Computed values

ZnYCdCa (P4mm, tetragonal), using the CaMgYZn cell parameters
functional: HSE06
density of states within about 0.2 eV of the Fermi level: 0.610 states/eV per atom
mean Fermi velocity: 4.683 10⁵ m/s

TaNb3AsBi3 (Pmm2, orthorhombic)
functional: optB86b-vdW
density of states within about 0.2 eV of the Fermi level: 0.294 states/eV per atom

Sc2GeTe (P6_3/mmc, hexagonal), +3.6% [11-20] uniaxial strain, lateral dimensions fixed
functional: r2SCAN
density of states within about 0.2 eV of the Fermi level: 0.151 states/eV per atom
energy relative to the unstrained cell: 11.34 meV/atom
uniaxial stress, positive in tension: 4.206 GPa

HfRhCuAl (F-43m)
functional: HSE06
density of states within about 0.2 eV of the Fermi level: 0.499 states/eV per atom
mean Fermi velocity: 5.013 10⁵ m/s
shear modulus (Hill average): 40.69 GPa
Young's modulus (Hill average): 112.9 GPa
elastic constant C11: 208.2 GPa
elastic constant C12: 147.1 GPa

AlCo2Ge (P4/mmm, tetragonal), using the Co2AlSi cell parameters
functional: optB88-vdW
density of states within about 0.2 eV of the Fermi level: 0.408 states/eV per atom
mean Fermi velocity: 4.319 10⁵ m/s
spin polarisation near the Fermi level: 13.63 %
largest spin moment on one atom: 0.596 μB

Ga2Cu2S5 (P-3m1, trigonal)
functional: r2SCAN+SOC
density of states within about 0.2 eV of the Fermi level: 0.467 states/eV per atom

PtLaAsO (P4/nmm, tetragonal)
functional: vdW-DF-C09
density of states within about 0.2 eV of the Fermi level: 0.375 states/eV per atom

AgInTe2 (R3m)
functional: r2SCAN
density of states within about 0.2 eV of the Fermi level: 0.135 states/eV per atom
shear modulus (Hill average): 11.30 GPa
Young's modulus (Hill average): 30.92 GPa
energy relative to the I-42d structure: 62.85 meV/atom
Poisson's ratio (Hill average): 0.368
longitudinal speed of sound in a polycrystal: 3.059 km/s
observed: AgInTe2 (I-42d): longitudinal speed of sound = 3.12 km/s (at room temperature, by ultrasonic pulse-echo, on a polycrystal)